Comparing methods with experiment: highest zone-center phonon (calculated without LO-TO splitting)

KF (Fm-3m)
- calculated, PBE: 167.1 cm⁻¹
- calculated, r2SCAN: 193 cm⁻¹
- calculated, PBE0: 175 cm⁻¹
- measured: 185.8 cm⁻¹

trippkeite CuAs2O4
- calculated, PBEsol: 750 cm⁻¹
- calculated, LDA: 767 cm⁻¹
- calculated, PBE: 734 cm⁻¹
- measured: 810 cm⁻¹ (micro-Raman)
- measured: 806.4 cm⁻¹ (tetragonal trippkeite (schafarzikite type), 295 K, Raman spectroscopy)

elpasolite Cs2NaYF6 (Fm-3m)
- calculated, r2SCAN: 468 cm⁻¹
- calculated, HSE06: 463 cm⁻¹
- calculated, PBE: 447.9 cm⁻¹
- measured: 468 cm⁻¹

zircon-type YbPO4
- calculated, PBE: 1002 cm⁻¹
- calculated, LDA: 1059 cm⁻¹
- calculated, PBEsol: 1030 cm⁻¹
- measured: 1065 cm⁻¹ (295 K, micro-Raman)

K4HgP2 (R-3m)
- calculated, LDA: 341.6 cm⁻¹
- calculated, PBEsol: 328.4 cm⁻¹
- calculated, PBE: 311.7 cm⁻¹
- measured: 341 cm⁻¹ (powder, far-infrared absorption)

α-MnS
- calculated, r²SCAN+rVV10: 186 cm⁻¹
- calculated, r2SCAN: 177 cm⁻¹
- measured: 185 cm⁻¹ (rock salt, infrared reflectance)

cubic SrMnO3
- calculated, r²SCAN+U: 500 cm⁻¹
- measured: 508 cm⁻¹ (polycrystal, 95.8% dense, 80 K, Raman)

Na2O2 (P-62m)
- calculated, PBEsol: 868.8 cm⁻¹
- calculated, r2SCAN: 861 cm⁻¹
- calculated, HSE06: 919 cm⁻¹
- measured: 794 cm⁻¹ (powder, Raman)

GdGa3(BO3)4 (R32)
- calculated, r2SCAN: 1328 cm⁻¹
- measured: 1343 cm⁻¹ (powder, IR absorption in KBr)

SrO2 (I4/mmm)
- calculated, PBE: 888.9 cm⁻¹
- calculated, PBE0: 978 cm⁻¹
- calculated, PBEsol: 936.4 cm⁻¹
- measured: 865 cm⁻¹ (powder, Raman)

GdVO4 (I41/amd)
- calculated, r2SCAN: 904.8 cm⁻¹
- calculated, PBEsol: 889.4 cm⁻¹
- calculated, PBE0: 931.1 cm⁻¹
- measured: 884 cm⁻¹ (Raman)

HgCd(SCN)4 (I-4)
- calculated, PBEsol: 2163 cm⁻¹
- calculated, r2SCAN: 2202 cm⁻¹
- measured: 2120 cm⁻¹ (FTIR absorption)